When indium gallium aluminum phosphide (In3Ga3AlP7) [R3m] is calculated with PET-MAD-S 1.6+D3(BJ) (machine-learned potential), the minimum optical phonon frequency ω_min at the Γ point (imaginary modes negative) is 34.94 cm-1.

We ran vdW-DF-cx on Pb2HfNbO6 [R3m] and found that its DOS near E_F (about ±0.2 eV) is 0.404 states/eV per atom.

We ran PBE on magnesium zinc oxide (Mg5ZnO6) [P2/m] (-1.2% uniaxial strain parallel to [001]) and found that its strain energy E_s is 1.431 meV/atom and its uniaxial stress (tension positive) is -3.673 GPa.

We ran PBEsol on tetragonal caesium superoxide [I4/mmm] and found that its cell volume per atom is 22.3 Å3/atom. As measured, it has a volume of 24.55 Å³/atom (diffraction).

When α-quartz silicon dioxide is calculated with SevenNet-0 (machine-learned potential), the Voigt–Reuss–Hill shear modulus is 43.34 GPa, the polycrystalline Young's modulus (Hill) is 91.70 GPa, the ΔE relative to P3221 is 0.00 meV/atom, the polycrystalline Poisson's ratio ν (Hill average) is 0.058, the longitudinal sound velocity v_l (polycrystalline) is 6.094 km/s and the polycrystalline shear wave velocity is 4.175 km/s. Measurements on SiO2 (P3121) find a shear modulus of 45 GPa (quartz, isotropic polycrystalline average), a Young's modulus of 76 GPa (quartz, single crystal, whisker, along whisker axis), a Poisson's ratio of 0.078 (α-quartz, 298 K, isotropic aggregate average from single-crystal elastic constants), a longitudinal speed of sound of 6.02 km/s (from the elastic constants, on a single crystal) and a transverse speed of sound of 4.09 km/s (295 K, Voigt-Reuss-Hill average of measured elastic constants).

We ran LDA on manganese copper zinc nitride (Mn6CuZnN2) [P4/mmm] and found that its cell volume per atom is 10.0 Å3/atom.

When Zr2Nb4C3N3 [P3m1] is calculated with PBE, the E_f is -0.99 eV per atom.

We ran HSE06 on Sn3Ge3N8 [R-3m] (+2.25% biaxial strain in the (0001) plane) and found that its calculated bandgap energy is 1.75 eV.